Computed values

At the HSE06 hybrid DFT level, BiCuO2 [P21/m] shows a computed band-gap energy of 2.1 eV. According to r2SCAN+U, scaled to measurement, Al14Mg3O24 [P-3m1, No. 164] has a r2SCAN+U-derived photon energy of Mn(II) emission of 2.41 eV. According to HSE06 hybrid DFT, smirnite (Bi2O5Te) has a computed band-gap energy of 3.1 eV. Measurements on it find a band gap of 3.21 eV. At the r2SCAN+rVV10 level, SnCaK2Cl6 [P21/c, No. 14] shows a magnetic moment per atom of 0.0 μ_B/atom. According to derived from HSE06, and from the study of doping limits (r2SCAN+rVV10, against HSE06's band edges), NbLi3Se4 [Pna21, No. 33] has a Fermi energy range ΔEF between the two doping limits of 0.66 eV. At the r2SCAN meta-GGA level, Ta21Se4S3 [Pmm2, No. 25] shows a mass density of 13.43 g/cm^3, a formation energy ΔEcp relative to the most competing phases of 18 meV/atom, a cohesive energy of 7.10 eV per atom and a Fermi-level density of states of 0.61 per eV per atom. At the r2SCAN meta-GGA level, Ga15V48BC16 [Pmm2, No. 25] shows a magnetic moment per atom of 0.0 μ_B/atom. At the r2SCAN+rVV10 level, Ag [P4132] shows a G of 23 GPa and a Young's modulus (Y) of 65 GPa. In experiments on Ag (Fm-3m), the shear modulus is 30.3 GPa (293 K, isotropic aggregate) and the Young's modulus is 83 GPa (bulk reference value). According to G0W0 with spin-orbit coupling, chalcopyrite In0.5Ga0.5P has a computed band-gap energy of 2.0 eV. Experimentally, In0.5Ga0.5P (phase not stated) has a band gap of 1.83 eV (p-type). At the HSE06 hybrid DFT level, CaHg2Cd2O5HCl [C2/m, No. 12] shows a computed minimum direct energy gap of 1.91 eV. According to HSE06 hybrid DFT, Ba3GeI2 [C2/m] has a magnetic moment per atom of 0.0 μ_B/atom. At the a calculation of Ce³⁺'s light (r2SCAN+U ΔSCF and a learned potential's force constants) level, Lu2Ca2LiNaSi2O8F4 [I41/acd, No. 142] shows a width of each of the two Ce³⁺ emission bands at 300 K of 242 meV. According to r2SCAN meta-GGA, AlGa15Ir14Co [R3m, No. 160] has an incompressibility of 228 GPa. According to r2SCAN meta-GGA, Ag3Mg2La3LiAs6 [P31m, No. 157] has a mean atomic volume of 24 Å3/atom. According to r2SCAN+rVV10, marcasite-type cobalt diselenide has a formation enthalpy of -0.4 eV per atom. As measured, CoSe2 (phase not stated) has a formation enthalpy of -0.36448 eV/atom (298 K). At the r2SCAN meta-GGA level, Ca3BN3 [P4/mmm, No. 123] shows a mass density of 2.82 g/cm^3, a formation energy ΔEcp relative to the most competing phases of -53 meV/atom and a cohesive energy of 5.10 eV per atom. According to r2SCAN+U, FeAlO3 [C2/m] has an incompressibility of 176 GPa. At the r2SCAN meta-GGA level, Mg2W3O8 [P63mc] shows a magnetic moment per atom of 0.0 μ_B/atom. At the r2SCAN meta-GGA level, Pb12IrBa4 [Im-3m, No. 229] shows a mass density of 9.89 g/cm^3, a formation energy ΔEcp relative to the most competing phases of 63 meV/atom, a cohesive energy of 3.29 eV per atom and a Fermi-level density of states of 0.51 per eV per atom. According to r2SCAN+rVV10, AgBa2Li2AsTe2 [P3m1, No. 156] has a mass density of 5.13 g/cm^3, a formation energy ΔEcp relative to the most competing phases of 64 meV/atom and a cohesive energy of 3.64 eV per atom. According to HSE06 hybrid DFT, AgCuSiSe3 [Cc] has a computed band-gap energy of 1.4 eV. At the r2SCAN meta-GGA level, the (001) surface of BeSi3As2 [I-4m2] shows a surface energy σ of 1.0 J/m². According to the study of a defect (r2SCAN, against HSE06's band edges), interstitial hydrogen (H_i) in ZnMgTeSe [P3m1, No. 156] has a formation energy of the defect with the Fermi level at mid-gap, under growth conditions that favour it of 1.50 eV. At the RPA, on RPBE's structures level, the (001) surface of LiCu2Se2 [P-421m] (sites: 1) shows an adsorption energy ΔE_ads of H at the random-phase approximation (RPA) level of -0.03 eV, a ΔE_ads of CO at the RPA level of -0.50 eV and a RPA adsorption energy of H relative to that of CO of 0.47 eV. According to r2SCAN meta-GGA, Ti2GeSi3 [C2] has a G of 115 GPa and a Young's modulus (Y) of 271 GPa. According to r2SCAN meta-GGA, rutile TiO2 [P42/mnm] has a mean atomic volume of 10 Å3/atom. As measured, it has a volume of 10.41 Å³/atom (diffraction). At the r2SCAN+rVV10 level, ZnCd2Se3 [Imm2, No. 44] shows a G of 18 GPa and a Young's modulus (Y) of 50 GPa. According to r2SCAN+rVV10, the (001) surface plane of aluminium thiophosphate [C2/m, No. 12] has a surface energy σ of 0.1 J/m². At the r2SCAN+rVV10 level, SnCdAg2Se4 [Pm, No. 6] shows a formation enthalpy of -0.3 eV per atom. Experiment gives SnCdAg2Se4 (orthorhombic, Cmc21) a formation enthalpy of -300.8 kJ/mol (298 K, EMF). At the r2SCAN meta-GGA level, BiNi2Y5 [I4/mcm, No. 140] shows an incompressibility of 63 GPa. According to r2SCAN meta-GGA, erbium oxide fluoride [Pnma, No. 62] has a G of 50 GPa and a Young's modulus (Y) of 136 GPa. According to r2SCAN meta-GGA, the (20-21) surface of W2Cr3Ga [P-3m1] has an electron work function of 4.0 eV.